SevenNet-l3i5 (machine-learned potential) run on Sr2YO3 (P-3m1), P-3m1 order with 33% unlike pairs finished: volume = 16.4 Å³ per atom
MACE-MPA-0 (machine-learned potential) run on tetragonal Ba5Bi2OSe (P4/mmm, tetragonal) finished: volume = 39.1 Å³ per atom
r2SCAN run on tetragonal Co4ZnGa3 (P4/mmm, tetragonal) finished: volume = 11.5 Å³ per atom
SevenNet-0 (machine-learned potential) run on Ca4Ni4Si3Ge (R3), +3% biaxial strain in the (0001) plane finished: volume = 20.1 Å³ per atom
r2SCAN run on Ru2Al3 (I4/mmm), at 7.5 GPa finished: volume = 13.0 Å³ per atom
r2SCAN run on CrAu3 (Pm-3m), -1% biaxial strain in the (001) plane finished: volume = 17.0 Å³ per atom
PET-OMAD-S+D3(BJ) (machine-learned potential) run on hexagonal Mg3PN3 (P63/mmc, hexagonal), at 6 GPa finished: volume = 12.1 Å³ per atom
vdW-DF-C09 run on α-cesium lead trichloride, +1% (001) biaxial strain finished: volume = 36.0 Å³ per atom [lab value: unstrained CsPbCl3 (Pm-3m): volume = 35.22 Å³/atom (diffraction)]
r2SCAN run on rhombohedral Mg3IrO6 (R-3, rhombohedral), +2% (0001) biaxial strain finished: volume = 11.0 Å³ per atom
LAK run on B2 rhodium aluminide, +1.5% (001) biaxial strain finished: volume = 13.9 Å³ per atom
r2SCAN run on MnPb4 (Fmmm), +1% biaxial strain in the (001) plane (remark: not the ground state) finished: volume = 30.2 Å³ per atom
r2SCAN run on monoclinic ScIn2SiS2 (C2/c, monoclinic), at 1 GPa finished: volume = 21.6 Å³ per atom
PBEsol run on tetragonal LaPt3Ge (P4mm, tetragonal) finished: volume = 18.9 Å³ per atom
PBEsol run on hexagonal Zr5Al3C (P63/mcm, hexagonal) finished: volume = 18.2 Å³ per atom
r2SCAN run on tetragonal Ta5Cr4Mo (P4/mmm, tetragonal) finished: volume = 15.1 Å³ per atom
LDA run on L10 CoPt, +3% (001) biaxial strain finished: volume = 12.9 Å³ per atom [lab value: unstrained CoPt (P4/mmm): volume = 13.34 Å³/atom (diffraction)]